Simulation summary

When a (10-12)-oriented MgAu3Ga2 surface [P-3m1, trigonal] is calculated with DFT-r2SCAN (remark: perhaps lowered by a distortion), the surface energy σ is 0.39 J/m².
When La3PN5 [I4/mcm, tetragonal] is calculated with r²SCAN+rVV10, the enthalpy of formation is -1.47 eV/atom.
We ran DFT-r2SCAN on CaAgPO4 [Cmcm, orthorhombic] and found that its magnetic moment per atom is 0.00 μB/atom.
We ran AMSET (on r²SCAN's bands) on Sb4SiS8 [F-43m, cubic] and found that its μn in the cell is 56.2 cm2/V·s and its hole drift mobility in the PV cell is 19.1 cm2/V·s.
We ran DFT-r2SCAN on Pd5InAs [P4/mmm, tetragonal] and found that its bulk modulus K is 160 GPa.
In experiments on LaFeO3 (Pnma), the formation enthalpy is -1351 kJ/mol (compiled experimental thermochemistry). When rhombohedral lanthanum ferrite is calculated with r²SCAN+U, the enthalpy of formation is -2.84 eV/atom.
We ran r²SCAN+rVV10 on a (211)-oriented Heusler Co2NbAl surface and found that its work function is 3.98 eV.
When a (103)-oriented YWC2 surface [Pnma, orthorhombic] is calculated with DFT-r2SCAN, the surface energy σ is 1.98 J/m².
When the (017) surface of HfTa2B4 [Immm] is calculated with DFT-r2SCAN, the surface energy σ is 3.55 J/m².
As measured, Ag2Se (P212121) has a formation enthalpy of -37.67 kJ/mol. We ran DFT-r2SCAN on silver selenide (Ag2Se) [Pnma, orthorhombic] and found that its enthalpy of formation is -0.12 eV/atom.
In the lab, Ca2Si5N8 (Cc) shows a band gap of 4.96 eV (monoclinic, powder, diffuse reflection spectroscopy). We ran DFT-HSE06 on Ca2Si5N8 [Cc, monoclinic] and found that its computed energy band gap is 4.67 eV.
We ran DFT-r2SCAN on Cs4KHg3F12 [Im-3m] and found that its density is 5.84 g cm⁻³, its decomposition energy ΔEd (compound minus competing phases) is -14 meV atom⁻¹, its E_coh is 3.07 eV/atom and its density of states at the Fermi level is 0.30 per eV per atom.
We ran DFT-HSE06 on Na2Mg(CO3)2 [R-3] and found that its computed energy band gap is 6.58 eV.
As measured, MnGa (L1_0, P4/mmm) has a saturation magnetisation of 0.78 T. We ran revTPSS on L10 MnGa and found that its largest local moment is 2.50 Bohr magnetons, its magnetic polarization J is 1.12 T, its abs((N_↑ − N_↓)/(N_↑ + N_↓)) at EF is 23 % and its FM stabilisation energy against the most favourable competing order is 47 meV per magnetic atom.
When CsCa(NO2)3 [R3, rhombohedral] is calculated with DFT-r2SCAN, the volume is 15.4 Å3/atom.
We ran r²SCAN0 on MgHfO3 [R3c] and found that its enthalpy of formation is -3.50 eV/atom.